Computed values

Task: estimate the r2SCAN result for monoclinic AlIn3Cu4O8 [P2/m] (uniaxially strained by +1% along [001]).
Answer: longest distance from Cu to its first shell of neighbours 1.858 Å and mean transverse strain -0.390 %

Q: What does PBE give for NiAs-type MoN [P6_3/mmc]?
A: The volume is 10.0 Å³ per atom.
Experimentally, MoN (P63mc) has a volume of 10.01 Å³/atom (diffraction).